Ca$_{2}$O$_{6}$ScV [#87]; PBE; effective mass of electrons 1.00 m_0
ScInH2F2 [R3m]; vdW-DF-cx; effective mass of electrons 0.30 m_0
Al$_{2}$O$_{6}$SrTi [#123]; PBE; effective mass of electrons 0.92 m_0
zinc-blende AlAs [#216], P = 3 GPa; PBE; effective mass of electrons 0.31 m_0; vs measured: AlAs (F-43m) at ambient pressure: electron mass = 0.71 m_e (low temperature)
HfS$_{4}$Ti [#156]; r2SCAN+D3(BJ); effective mass of electrons 1.01 m_0
Hf$_{3}$N$_{8}$Si$_{3}$ [#5]; GLLB-SC; effective mass of electrons 0.73 m_0
ZnO [P42/mnm], +3% biaxial strain in the (001) plane, other dimensions held; PBEsol; effective mass of electrons 0.13 m_0; vs measured: unstrained ZnO (P63mc): electron mass = 0.3 m_e
Mg2SiO4 [P-3m1], -1% uniaxial strain along [0001]; PBE+D3(BJ); effective mass of electrons 0.40 m_0
xanthoconite (Ag$_{3}$AsS$_{3}$), -3% axial strain in the [001] direction; r²SCAN; effective mass of electrons 0.97 m_0
Ba$_{3}$HfO$_{9}$Zr$_{2}$ [#123]; PBE; effective mass of electrons 0.51 m_0
I$_{2}$KLiO$_{8}$ [#166], P = 2.5 GPa; GLLB-SC; effective mass of electrons 0.62 m_0
AsHg$_{3}$ISe$_{4}$ [#186]; RPBE (remark: doubtful: the k-points may have missed a band edge, or a crossing of bands); effective mass of electrons 0.23 m_0